First-principles data

Calculations on Hf<sub>2</sub>N<sub>2</sub>Se (#71) with MACE-MPA-0+D3(BJ) (machine-learned potential) yield an incompressibility of 114 GPa.

Calculations on VB (I41/amd) with r2SCAN yield a ΔE<sub>f</sub> of -0.91 eV per atom. As measured, VB (Cmcm) has a formation enthalpy of -33.1 kcal/mol (298 K).

Calculations on BaMg<sub>2</sub>Ag<sub>4</sub> intermetallic (#139) with r2SCAN (remark: doubtful) yield an electronic density of states near the Fermi level (within about 0.2 eV) of 0.311 states/eV per atom.

With r2SCAN, we obtain for the palladium tin germanide Pd<sub>8</sub>SnGe (#12) a ΔE<sub>f</sub> of -0.29 eV per atom.

With RPA@r2SCAN, we obtain for LiMgTeI (#156) a ΔE<sub>f</sub> of -1.27 eV per atom.

Calculations on NiCu<sub>2</sub>Zn intermetallic (#225) with r2SCAN yield a cell volume per atom of 11.6 A^3/atom. Experimentally, NiCu2Zn (P4/mmm) has a volume of 12.01 Å³/atom (diffraction).

With LDA, we obtain for C (Fd-3m) (-1.2% biaxial strain in the (110) plane) a cell volume per atom of 5.4 A^3/atom. Experimentally, unstrained C (Fd-3m) has a volume of 5.67 Å³/atom (303 K, diffraction).

Calculations on Cs<sub>2</sub>HgFBr<sub>3</sub> (#71) with PBEsol yield a cell volume per atom of 33.6 A^3/atom.

With MS0, we obtain for HfAuIn intermetallic (#216) a ΔE<sub>f</sub> of -0.61 eV per atom.

Calculations on NbSi5C4Ge2 (P3m1) with HSE06 yield a ΔE<sub>f</sub> of 0.23 eV per atom.

With PBEsol, we obtain for Nb<sub>3</sub>Ti<sub>2</sub>Mo<sub>4</sub> intermetallic (#164) (on the lattice of Nb3W2Mo4) (remark: doubtful) an electronic density of states near the Fermi level (within about 0.2 eV) of 1.042 states/eV per atom.

With r2SCAN, we obtain for 3C-SiC (#216) a relative permittivity ε<sub>r</sub> (electronic contribution, averaged over directions) of 6.521, a static refractive index n(0) averaged over directions of 2.554 and a n<sub>e</sub> − n<sub>o</sub> of 0.000. Experimentally, it has an electronic permittivity of 6.52 (3C) and a refractive index of 2.576 (β, polycrystal, at 1152 nm, CVD). Experimentally, SiC (6-layer polytype, P63mc) has a size of the birefringence of 0.043 (at 589 nm, Thibault's sodium-light value).